{"formula": "Pb₂SnCa", "sg": "P4/mmm", "xc": "DFT-LDA", "remark": "doubtful", "Fermi velocity averaged over the Fermi surface [10⁵ m/s]": 5.396}
{"formula": "CoRu", "sg": "P21/m", "case": "on the lattice of CoFe", "xc": "optB88-vdW", "remark": "doubtful", "Fermi velocity averaged over the Fermi surface [10⁵ m/s]": 2.739}
{"formula": "L12 Cu₃Au", "sg": "Pm-3m", "case": "(001) biaxial strain, ε_∥ = +1.6%, ε_⊥ = 0", "xc": "GGA-PBEsol", "remark": "doubtful", "Fermi velocity averaged over the Fermi surface [10⁵ m/s]": 8.218}
{"formula": "CoFe₂Ni", "sg": "I4/mmm", "xc": "GGA-PBEsol", "Fermi velocity averaged over the Fermi surface [10⁵ m/s]": 2.732, "largest atomic spin magnetic moment [μB]": 2.505, "isotropically averaged Drude plasma energy [eV]": 5.863, "intraband plasma frequency ω_p (E ∥ ab) [eV]": 6.128, "c-axis unscreened plasma energy [eV]": 5.293, "ρ_0λ averaged over transport directions [10⁻¹⁶ Ω m²]": 6.508}
{"formula": "Au", "sg": "Im-3m", "xc": "GGA-PBE", "remark": "doubtful", "Fermi velocity averaged over the Fermi surface [10⁵ m/s]": 13.89}
{"formula": "Ac2ZnHg", "sg": "Fm-3m", "xc": "GGA-PBEsol", "remark": "doubtful", "Fermi velocity averaged over the Fermi surface [10⁵ m/s]": 4.148}
{"formula": "MoAg", "sg": "Cmmm", "xc": "LAK", "remark": "doubtful", "Fermi velocity averaged over the Fermi surface [10⁵ m/s]": 5.273}
{"formula": "CdAl", "sg": "Fd-3m", "xc": "DFT-LDA", "Fermi velocity averaged over the Fermi surface [10⁵ m/s]": 13.05, "stiffness matrix element C11 [GPa]": 55.59, "stiffness matrix element C12 [GPa]": 67.64, "stiffness matrix element C44 [GPa]": 11.77}
{"formula": "TiTe₂", "sg": "R3m", "xc": "RPBE", "Fermi velocity averaged over the Fermi surface [10⁵ m/s]": 2.540}
{"formula": "Ga₃Li", "sg": "Pm-3m", "xc": "r²SCAN", "remark": "doubtful", "Fermi velocity averaged over the Fermi surface [10⁵ m/s]": 13.40}
{"formula": "Al₂NiAg", "sg": "P-6m2", "xc": "GGA-PBEsol", "Fermi velocity averaged over the Fermi surface [10⁵ m/s]": 7.161}
{"formula": "TaScLa₂", "sg": "Pmm2", "xc": "vdW-DF-cx", "remark": "doubtful", "Fermi velocity averaged over the Fermi surface [10⁵ m/s]": 2.384}
{"formula": "ZrN", "sg": "P6₃/mmc", "xc": "DFT-LDA", "remark": "doubtful", "Fermi velocity averaged over the Fermi surface [10⁵ m/s]": 4.791}
{"formula": "NiAs-type CrAs", "xc": "GGA-PBEsol", "remark": "doubtful", "Fermi velocity averaged over the Fermi surface [10⁵ m/s]": 3.642}
{"formula": "NiPtCoFe", "sg": "Pmmm", "xc": "GGA-PBEsol", "remark": "doubtful", "Fermi velocity averaged over the Fermi surface [10⁵ m/s]": 3.412}
{"formula": "AlP₂", "sg": "P6/mmm", "xc": "GGA-PBE", "Fermi velocity averaged over the Fermi surface [10⁵ m/s]": 11.30, "isotropically averaged Drude plasma energy [eV]": 10.57, "intraband plasma frequency ω_p (E ∥ ab) [eV]": 11.60, "c-axis unscreened plasma energy [eV]": 8.110, "ρ_0λ averaged over transport directions [10⁻¹⁶ Ω m²]": 5.771, "bulk resistivity × MFP, basal plane [10⁻¹⁶ Ω m²]": 4.950}
{"formula": "SnTe", "sg": "Fm-3m", "case": "in the unit cell of GeTe", "xc": "GGA-PBEsol", "Fermi velocity averaged over the Fermi surface [10⁵ m/s]": 6.638}
{"formula": "ZrSeTe", "sg": "R3m", "xc": "LDA (VWN)", "Fermi velocity averaged over the Fermi surface [10⁵ m/s]": 2.225}
{"formula": "SnAg₂Au", "sg": "P3m1", "xc": "GGA-PBE", "Fermi velocity averaged over the Fermi surface [10⁵ m/s]": 10.76, "isotropically averaged Drude plasma energy [eV]": 8.110, "intraband plasma frequency ω_p (E ∥ ab) [eV]": 8.531, "c-axis unscreened plasma energy [eV]": 7.194, "ρ_0λ averaged over transport directions [10⁻¹⁶ Ω m²]": 9.592, "bulk resistivity × MFP, basal plane [10⁻¹⁶ Ω m²]": 8.537}
{"formula": "GaAl", "sg": "C2/m", "xc": "GGA-PBEsol", "Fermi velocity averaged over the Fermi surface [10⁵ m/s]": 12.93}
{"formula": "SrCuOS", "sg": "Pmmm", "case": "on the lattice of CaCuOS", "xc": "DFT-LDA", "Fermi velocity averaged over the Fermi surface [10⁵ m/s]": 5.604}
{"formula": "TaNbN2", "sg": "P4/mmm", "xc": "WC", "Fermi velocity averaged over the Fermi surface [10⁵ m/s]": 8.703}
{"formula": "ZrHfN₂", "sg": "P-6m2", "xc": "GGA-PBE", "remark": "doubtful", "Fermi velocity averaged over the Fermi surface [10⁵ m/s]": 4.643}
{"formula": "Zn₂AgCo", "sg": "P4/mmm", "case": "(001) biaxial strain, ε_∥ = +1%, ε_⊥ = 0", "xc": "r²SCAN", "Fermi velocity averaged over the Fermi surface [10⁵ m/s]": 5.322}
{"formula": "L12 AgPt3", "sg": "Pm-3m", "xc": "r²SCAN+rVV10", "remark": "doubtful", "Fermi velocity averaged over the Fermi surface [10⁵ m/s]": 4.160}
{"formula": "CuCo", "sg": "Pmmn", "case": "in the unit cell of PtCu", "xc": "TPSS", "remark": "doubtful", "Fermi velocity averaged over the Fermi surface [10⁵ m/s]": 2.802}
{"formula": "Pb₃Sr", "sg": "Pm-3m", "case": "(111) in-plane biaxial strain of +2%", "xc": "r²SCAN", "remark": "doubtful", "Fermi velocity averaged over the Fermi surface [10⁵ m/s]": 5.318}
{"formula": "B2 AlIr", "xc": "r²SCAN", "Fermi velocity averaged over the Fermi surface [10⁵ m/s]": 5.043, "melting point [K]": 2591, "measured": "melting point = 2393 K (phase-diagram study by thermal analysis)"}
{"formula": "AgYOTe", "sg": "R3m", "xc": "GGA-PBEsol", "Fermi velocity averaged over the Fermi surface [10⁵ m/s]": 2.496}
{"formula": "PbTh", "sg": "Pm-3m", "xc": "GGA-PBEsol", "remark": "doubtful", "Fermi velocity averaged over the Fermi surface [10⁵ m/s]": 3.263}
{"formula": "L12 MnPt₃", "sg": "Pm-3m", "case": "in the unit cell of Pt₃Zn", "xc": "MS2", "remark": "doubtful", "Fermi velocity averaged over the Fermi surface [10⁵ m/s]": 4.378}
{"formula": "Cu3Au-type Cu₃Pd", "xc": "DFT-LDA", "remark": "doubtful", "Fermi velocity averaged over the Fermi surface [10⁵ m/s]": 7.035}